Simulation summary

- HfSnO₄ (space group Pmmm): DFT-r2SCAN calculated widest gap near the Fermi level 2.745 eV, calculated gap between filled and empty levels 2.745 eV
- ordered Hf₀.₂₅Zr₀.₅Ti₀.₂₅Se₂ (space group P3m1), Te atom occupying a Se lattice site (site 7 of 8), site fraction 1/32: LC-ωPBE calculated widest gap near the Fermi level 4.824 eV, calculated gap between filled and empty levels 4.824 eV
- ordered In₀.₅Al₀.₅As₀.₇₅Sb₀.₂₅ (space group P3m1): DFT-HSE06 calculated widest gap near the Fermi level 0.878 eV, calculated gap between filled and empty levels 0.878 eV
- delta′-strontium metasilicate, In atom occupying a Si lattice site (site 1 of 2), site fraction 1/8: DFT-r2SCAN calculated widest gap near the Fermi level 3.972 eV, calculated gap between filled and empty levels 0.457 eV
- ordered GaTe₀.₂₅Se₀.₆₂₅S₀.₁₂₅ (space group P1), As atom occupying a Te lattice site (site 2 of 2), site fraction 1/4: HSE06+D3(BJ) (remark: doubtful) calculated widest gap near the Fermi level 1.386 eV
- Ga3Al3P4As2 (space group Cm), neutral Ga vacancy (site 3 of 3), 36-atom cell: DFT-HSE06 (remark: doubtful: the moment doesn't fit the electron count, so bands are partly filled on this k-mesh) calculated widest gap near the Fermi level 1.409 eV, calculated gap between filled and empty levels 0.000 eV, net spin moment of the cell 1.499 μB, largest spin moment on one atom 0.306 μB
- Sn₃S₄Se₂, As atom occupying a Se lattice site in a sheet, doped with 16.7% arsenic: rSCAN calculated widest gap near the Fermi level 0.853 eV, calculated gap between filled and empty levels 0.000 eV
- ZrWMoS₆, neutral S monovacancy (next to 1 Mo and 2 Zr) in a sheet, 27-atom host supercell: GFN1-xTB (tight binding) calculated widest gap near the Fermi level 0.364 eV, calculated gap between filled and empty levels 0.178 eV
- 2H delafossite silver aluminium oxide, Pt atom occupying an Ag lattice site, site fraction 1/8: LC-ωPBE calculated widest gap near the Fermi level 1.627 eV, calculated gap between filled and empty levels 0.000 eV; vs experiment: undoped AgAlO2 (Pna21): band gap 2.83 eV
- ordered In₀.₆Ga₀.₄Sb (space group Cm), Al atom occupying a Ga lattice site, site fraction 1/6: DFT-HSE06 calculated widest gap near the Fermi level 0.453 eV, calculated gap between filled and empty levels 0.453 eV
- BaCF (space group C2/m): DFT-r2SCAN calculated widest gap near the Fermi level 3.598 eV, calculated gap between filled and empty levels 3.598 eV
- BaGaTaO₅ (space group C2/c): DFT-r2SCAN calculated widest gap near the Fermi level 3.959 eV, calculated gap between filled and empty levels 3.959 eV